Simulation summary

We ran optB88-vdW on tetragonal WGe2 in No. 139 (+3.6% biaxial strain in the (001) plane) and found that its DOS within ~0.2 eV of E_F is 0.332 states/eV per atom, its average electron speed at the Fermi level is 3.804 10⁵ m/s, its E(ε) − E(0) is 41.16 meV atom⁻¹ and its average of the two in-plane principal stresses (tension taken as positive) is 10.66 GPa.

We ran CHGNet 0.3.0 (machine-learned potential) on full-Heusler HfNi2Sn in Fm-3m and found that its polycrystalline P-wave velocity is 3.724 km/s, its polycrystalline shear wave velocity is 0.916 km/s and its Debye temperature Θ_D from the average sound velocity is 125.0 K. In the lab, HfNi2Sn (Fm-3m) shows a Debye temperature of 280 K (calorimetric, low-temperature specific heat).

We ran r2SCAN meta-GGA on orthorhombic GaCo6Fe5 in No. 65 (+1.5% shear strain between [001] and [010]) and found that its magnetic moment is 2.07 μB per atom.

When tetragonal VCo2Si2 in No. 139 is calculated with DFT-LDA, the DOS within ~0.2 eV of E_F is 0.710 states/eV per atom, the Voigt–Reuss–Hill shear modulus is 84.48 GPa, the isotropic Young's modulus in the Voigt–Reuss–Hill (VRH) scheme is 223.9 GPa, the elastic stiffness constant C11 is 301.3 GPa, the elastic stiffness constant C12 is 157.6 GPa and the elastic stiffness constant C13 is 159.6 GPa.

When UCo4In in F-43m is calculated with MGGAC (remark: doubtful), the DOS within ~0.2 eV of E_F is 0.933 states/eV per atom, the electron spin polarization in an energy window around E_F is -34.57 % and the maximum spin magnetic moment on a single atom is 2.519 Bohr magnetons.

We ran HSE06 hybrid DFT on rhombohedral BiBa2Br in No. 166 (on the lattice of Ba2BiI) and found that its calculated electronic band gap is 1.55 eV.

When tetragonal AlCoFe2C in No. 123 is calculated with MACE-MPA-0 (machine-learned potential), the cell volume per atom is 10.5 Å³ per atom.

We ran r2SCAN meta-GGA on orthorhombic Al2GaPdIr2Ta3 in No. 38 and found that its cell volume per atom is 15.6 Å³ per atom.